Q: What does r2SCAN+rVV10 give for Nb5GeSb2 in I4/mcm?
A: The shear modulus is 93 GPa and the E is 237 GPa.

Task: estimate the r2SCAN+U+rVV10 result for KCoO2 in Pbca.
Answer: shear modulus 28 GPa and E 72 GPa

Task: estimate the r²SCAN result for AgCu3Pd2O6 in Pmna.
Answer: shear modulus 33 GPa and E 92 GPa

Q: What does r2SCAN+rVV10 give for Al2HfS4 in P3m1?
A: The shear modulus is 21 GPa and the E is 53 GPa.

Q: What does r2SCAN+rVV10 give for C29H4 in P-3m1?
A: The shear modulus is 113 GPa and the E is 270 GPa.

Q: What does r²SCAN give for Hf3C2O in P-3m1?
A: The shear modulus is 138 GPa and the E is 343 GPa.

Task: estimate the r²SCAN result for Mg6PN3 in Ia-3.
Answer: shear modulus 59 GPa and E 148 GPa

Q: What does r2SCAN+rVV10 give for MgNb2O4 in R3m?
A: The shear modulus is 70 GPa and the E is 175 GPa.

Q: What does r²SCAN give for hexagonal Mn3Sn?
A: The shear modulus is 48 GPa and the E is 120 GPa.

Q: What does r2SCAN+rVV10 give for Zr2Se3 in R-3?
A: The shear modulus is 45 GPa and the E is 112 GPa.

Task: estimate the r2SCAN+rVV10 result for BiWO4F in P21/c.
Answer: shear modulus 30 GPa and E 79 GPa

Q: What does r²SCAN give for lithium metavanadate in C2/c?
A: The shear modulus is 15 GPa and the E is 37 GPa.

Task: estimate the r²SCAN result for CoNi4Zn2Si8 in C2/m (no spin).
Answer: shear modulus 50.8 GPa and E 138 GPa

Task: estimate the r²SCAN result for AgGeSbS3 in P21/c.
Answer: shear modulus 11 GPa and E 29 GPa

Task: estimate the r²SCAN result for CoOs2P6 in P-1.
Answer: shear modulus 156 GPa and E 372 GPa

Task: estimate the r2SCAN+rVV10 result for TlVCl6 in C2/c.
Answer: shear modulus 10 GPa and E 26 GPa

Task: estimate the r²SCAN result for mu-Ta6Fe7.
Answer: shear modulus 103 GPa and E 261 GPa
Experiment gives Ta6Fe7 (R-3m) a Young's modulus of 269 GPa (nanoindentation).

Task: estimate the GGA-PBEsol result for Na2BaCaTa4O12 in Immm.
Answer: shear modulus 101 GPa and E 249 GPa

Task: estimate the GGA-PBEsol result for Ti4ON4 in I4/m.
Answer: shear modulus 172 GPa and E 421 GPa

Task: estimate the r²SCAN result for tricalcium diborate in Pnnm.
Answer: shear modulus 50 GPa and E 128 GPa

Q: What does r²SCAN give for ZrTiNb2O6N2 in P-1?
A: The shear modulus is 57 GPa and the E is 154 GPa.

Task: estimate the r²SCAN result for ZnBeO2 in Pna21.
Answer: shear modulus 88 GPa and E 228 GPa

Q: What does r²SCAN give for chromium orthovanadate in Cmmm?
A: The shear modulus is 115 GPa and the E is 300 GPa.

Task: estimate the r²SCAN result for VCrAlB2 in Cmcm.
Answer: shear modulus 169 GPa and E 393 GPa

Q: What does r²SCAN give for antifluorite Li2S in Fm-3m?
A: The shear modulus is 35 GPa and the E is 83 GPa.

Task: estimate the r2SCAN+rVV10 result for Ga2GeTe in Pmn21.
Answer: shear modulus 32 GPa and E 80 GPa

Task: estimate the GGA-PBEsol result for MgPt2Be2 in P42/mnm.
Answer: shear modulus 79 GPa and E 204 GPa

Task: estimate the r2SCAN+rVV10 result for Ba3CdTe5 in P63/m.
Answer: shear modulus 14 GPa and E 36 GPa

Q: What does r²SCAN give for MgMo2O6 in P42/mnm?
A: The shear modulus is 102 GPa and the E is 257 GPa.

Task: estimate the r2SCAN+rVV10 result for InSb3O6 in Pbca.
Answer: shear modulus 35 GPa and E 83 GPa

Task: estimate the r²SCAN result for FeCo5Ga4 in P4/mmm.
Answer: shear modulus 96 GPa and E 246 GPa

Task: estimate the r²SCAN result for Ca3Ta4N8 in R-3m.
Answer: shear modulus 140 GPa and E 337 GPa